Task: estimate the r2SCAN, from the optical spectrum result for PbTaS2 in P-6m2 (wavelength: 633, thickness: 10).
Answer: free-carrier plasma energy 4.49 eV

Q: What does HSE06 give for tetragonal Pt₂HgS₃ in I-4m2, no. 119?
A: The net magnetization is 0.0 μB per atom.

Task: estimate the r2SCAN result for rhombohedral calcium zirconate (CaZrO₃) in R3c, no. 161.
Answer: static ε_r 22
Experiment gives CaZrO3 (orthorhombic perovskite, Pnma) a static permittivity of 30.

Task: estimate the r2SCAN+rVV10 result for orthorhombic AuBaTeF in Cmme, no. 67.
Answer: dn_avg/dP 20.47 10⁻³ per GPa, maximum stress-optic constant C 45.9 per TPa, maximum acousto-optic figure of merit M_2 for longitudinal waves 129.75 10⁻¹⁵ s³/kg and highest value of the Brillouin figure n⁷p²/(ρv) 1192 10⁻⁹ m² s/kg

Q: What does r2SCAN give for cubic CdRhH₃ in Pm-3m, no. 221?
A: The net magnetization is 0.0 μB per atom.

Q: What does isotropic Eliashberg theory in PBEsol give for LuYAg2 in Fm-3m?
A: The superconducting transition temperature from isotropic Eliashberg theory is 0.0 K.

Task: estimate the r2SCAN+rVV10 result for orthorhombic potassium calcium iodide (KCaI₃) in Pnma, no. 62.
Answer: mean atomic volume 39 Å3/atom

Q: What does r2SCAN+rVV10 give for trigonal InGeI₄F₂ in P3, no. 143?
A: The net magnetization is 0.0 μB per atom.

Task: estimate the r2SCAN+rVV10 result for orthorhombic SnK₂O₂ in Pbcn, no. 60.
Answer: net magnetization 0.0 μB per atom

Q: What does r2SCAN+rVV10 give for Ti2O3F in Amm2?
A: The E_form is -3.4 eV atom⁻¹.

Q: What does r2SCAN give for trigonal Al₂W₉Si in P-3c1, no. 165?
A: The E_form is -0.1 eV atom⁻¹.

Q: What does r2SCAN give for Au2Sb4Te3 in P-3m1?
A: The mean atomic volume is 27 Å3/atom.

Task: estimate the r2SCAN result for alpha-Ga₄GeO₈ in C2/m, no. 12 (remark: without LO-TO splitting).
Answer: maximum zone-center phonon frequency (no LO-TO splitting) 821 cm-1

Task: estimate the r2SCAN result for monoclinic MgNaKGeO₄ in Pc, no. 7.
Answer: E_form -2.2 eV atom⁻¹

Task: estimate the the learned potential PET-MAD, at its own relaxed structure and not DFT's result for ScTcC2 in R-3m.
Answer: MLIP-relaxed volume 10.82 Å3/atom, E_f (MLIP energies, MLIP-relaxed geometries) -0.182 eV atom⁻¹ and MLIP energy above competing phases (MLIP-relaxed structures) 250 meV per atom

Task: estimate the HSE06 result for tetragonal lithium scandium tetrafluoride (LiScF₄) in I4₁/a, no. 88.
Answer: calculated electronic band gap 8.8 eV

Task: estimate the r2SCAN result for rhombohedral In₅Cu₂Li₃O₁₀ in R3m, no. 160.
Answer: E_form -1.7 eV atom⁻¹

Task: estimate the r2SCAN+rVV10 result for hexagonal Th₅SiSb₃ in P6₃/mcm, no. 193.
Answer: ρ 10.20 g/cm^3, energy above the lowest-energy combination of other phases -35 meV per atom, E_coh per atom 5.96 eV atom⁻¹ and Fermi-level density of states 0.85 per eV per atom

Q: What does r2SCAN give for orthorhombic calcium tetraborate (CaB₄O₇) in Pmn2₁, no. 31?
A: The ρ is 3.35 g/cm^3, the energy above the lowest-energy combination of other phases is 6 meV per atom and the E_coh per atom is 6.69 eV atom⁻¹.

Task: estimate the strained cells' stresses (r2SCAN) result for cubic PdNbCu₃Te₄ in P-43m, no. 215 (temperature: 300, bands: hse06, carriers: electrons, doping: 19).
Answer: P-wave modulus (AMSET input) 100 GPa

Task: estimate the r2SCAN result for hexagonal SrSb in P6₃/mmc, no. 194.
Answer: E_form -1.2 eV atom⁻¹

Task: estimate the r2SCAN result for LiNi in P-6m2.
Answer: electron-phonon resistivity at 300 K 6 μΩ·cm

Q: What does r2SCAN give for ScMo2GaB4 in P-6m2?
A: The ρ is 6.67 g/cm^3, the energy above the lowest-energy combination of other phases is 65 meV per atom, the E_coh per atom is 5.96 eV atom⁻¹ and the Fermi-level density of states is 0.28 per eV per atom.

Q: What does r2SCAN give for omeiite (OsAs₂) in Pnnm, no. 58 (temperature: 300)?
A: The κ_L along the highest-κ direction at 300 K (r2SCAN, BTE) is 30.99 W/m·K, the Tr(κ_L)/3 of the isotopically pure material at 300 K (BTE, r2SCAN functional) is 29.90 W/m·K, the fractional four-phonon contribution to the inverse lifetime of heat-carrying phonons at 300 K from Boltzmann transport theory at the r2SCAN level is 4 %, the r2SCAN BTE mean free path Λ_50 at 50% thermal conductivity accumulation at 300 K is 60.8 nm, the lattice contribution to the thermal conductivity along a at 300 K (Boltzmann transport, r2SCAN functional) is 27.57 W/m·K and the κ_L along b at 300 K (r2SCAN, phonon BTE) is 29.84 W/m·K.